silver thiophosphate (Ag₃PS₄) (#31), (1 0 0) facet, 11.3 Å slab by DFT (PBEsol) => ionization potential 5.61 eV
Al₃As₂Sb (#44), (1 0 0) facet, 4.1 Å slab by DFT (PBEsol) => ionization potential 5.48 eV
ordered In₀.₂Al₀.₈P (#160), (112̄0) facet, 5.9 Å slab by DFT (PBEsol) => ionization potential 5.56 eV
Si2N2O, (110) film, about 9 Å thick, with As for the outermost N by DFT (PBE) => ionization potential 5.46 eV
3R-tungsten disulfide, 2D slab, 1-layer-thick film by DFT-LDA => ionization potential 5.94 eV [experimental value: WS2 (R3m): ionisation energy 5.74 eV (film, 1 layer)]
CdSiN₂ (#160), (112̄0) facet, 9.5 Å slab by WC => ionization potential 5.09 eV
Rb₂SnO₂ (#19), (1 0 0) facet, 8.8 Å slab by DFT (PBE) => ionization potential 2.59 eV
bismuth telluroiodide (BiTeI) (#156), 2D slab, 3L by DFT-LDA (remark: doubtful) => ionization potential 5.95 eV
ordered Sb₂Se₀.₅Te₂.₅ (#12), 2D slab, 2L by PBE+D3(BJ) => ionization potential 4.67 eV
Si₄H, 2D slab by SCAN => ionization potential 4.99 eV
BiInSe₃ (#160), 2D slab, 1-layer-thick film by DFT-LDA (remark: doubtful) => ionization potential 5.92 eV
ordered Hf₀.₅Ti₀.₅O₂ (#31), (1 0 0) facet, 3.9 Å slab by DFT (PBE) => ionization potential 7.64 eV